DFT results

DFT-PBE run on CdHg5Se3S3 (Pm) finished: formation enthalpy = -0.25 eV/atom
DFT (LDA) run on rhombohedral diantimony triselenide, nanosheet, 3-layer-thick film finished: conduction band minimum below the vacuum level = 5.27 eV; vs measured: Sb2Se3 (Pnma): electron affinity 4.15 eV
PBE+D3(BJ) run on bismuth tellurium chloride (P63mc, no. 186), nanosheet, 3-layer-thick film (remark: doubtful) finished: conduction band minimum below the vacuum level = 3.93 eV
rigid-ion Morse (force field) run on Sr2TiZrO6 (P4/mmm, no. 123) finished: V/N = 13.2 Å^3/atom
DFT-r2SCAN run on PdPtTe2 (R3m) (remark: doubtful: it includes the strain energy of another functional's geometry) finished: formation enthalpy = -0.34 eV/atom
DFT-r2SCAN run on La2Si3O9 (P63/m, no. 176), gallium atom occupying a silicon lattice site, 1-in-6 replacement (remark: doubtful: it includes the strain energy of another functional's geometry) finished: substitution energy E_sub = 5.85 eV
PET-OMAD-S (machine-learned potential) run on GeSi2C2Sn (P3m1, no. 156) finished: C44 = 59.09 GPa
DFT (LDA) run on YAl2N3 (Cmc21), (110) surface, 5.0 Å film (remark: doubtful: it includes the strain energy of another functional's geometry) finished: surface formation energy = 1.86 J/m2
DFT-PBE run on Al (Fm-3m), (001) surface, 8.1 Å film finished: work function = 4.34 eV; vs measured: work function 4.41 eV (fcc, (001) face)
DFT-PBEsol run on Cd2AsBr (P3m1), (11-20) surface, 8.9 Å film finished: conduction band minimum below the vacuum level = 4.36 eV
DFT-r2SCAN run on Ti3CN2(10-10) surface (P-3m1, no. 164), t_film = 5.2 Å finished: DOS within ~0.2 eV of E_F = 0.452 states/eV per atom
DFT-HSE06 run on Cd3ZnSe4 (P3m1), As substituting for Se (site 1 of 4), 25% As (remark: doubtful) finished: M_tot per cell = 0.000 μ_B, maximum local spin moment = 0.000 μ_B
DFT-r2SCAN run on Au2AgSn(001) surface (Cmcm, no. 63), t_film = 12.3 Å finished: work function = 4.59 eV
DFT (LDA) run on MgZn3O4 (R3m), (11-20) surface, 4.8 Å film (remark: doubtful: it includes the strain energy of another functional's geometry) finished: surface formation energy = 1.34 J/m2
revPBE+D3(BJ) run on Ga2PAs (Pmn21, no. 31) finished: V/N = 21.6 Å^3/atom
PBE+D3(BJ) run on beta-gallium monosulfide, nanosheet, 4-layer-thick film finished: calculated smallest direct gap = 1.821 eV; vs measured: bulk GaS (P63/mmc): smallest direct gap 2.92 eV (modulated reflectance at room temperature)